{"compound": "NaBa4Ta3O12", "space_group": "Im-3m, cubic", "method": "r2SCAN", "volume per atom [Å^3/atom]": 14.2}
{"compound": "C8H28F6N2O4V2", "space_group": "P-1, triclinic", "system": "under 1 GPa", "method": "rVV10", "volume per atom [Å^3/atom]": 8.3}
{"compound": "Zr4AlCN4", "space_group": "Imm2", "method": "PBEsol", "volume per atom [Å^3/atom]": 11.5}
{"compound": "LaMn7O12", "space_group": "Im-3", "method": "r2SCAN", "volume per atom [Å^3/atom]": 10.4}
{"compound": "PtZr", "space_group": "Pm-3m", "method": "PET-OMat-S (machine-learned potential)", "volume per atom [Å^3/atom]": 18.9, "lab value": "volume 18.13 Å³/atom (diffraction)"}
{"compound": "YTiZrIr2", "space_group": "I-4m2, tetragonal", "method": "PBEsol", "volume per atom [Å^3/atom]": 20.2}
{"compound": "HfFeAl5", "space_group": "P4/mmm, tetragonal", "method": "r2SCAN", "volume per atom [Å^3/atom]": 15.8}
{"compound": "Cr4ZrSe8", "space_group": "P-3m1, trigonal", "method": "PBEsol", "volume per atom [Å^3/atom]": 19.4}
{"compound": "Ga8TeSe4S3", "space_group": "P3m1", "system": "-2.4% biaxial strain in the (0001) plane", "method": "rev-vdW-DF2", "volume per atom [Å^3/atom]": 23.6}
{"compound": "Mn3Se4", "space_group": "Fd-3m, cubic", "method": "PBEsol", "volume per atom [Å^3/atom]": 19.8}
{"compound": "L12 FePd3", "system": "uniaxial strain ∥ [110]: -1.6%", "method": "HISS", "remark": "doubtful: the cells may be in different spin or electronic states, so their differences needn't come from the stated change", "volume per atom [Å^3/atom]": 14.7}
{"compound": "WHfS2Te2", "space_group": "P-3m1, trigonal", "method": "rev-vdW-DF2", "volume per atom [Å^3/atom]": 22.2}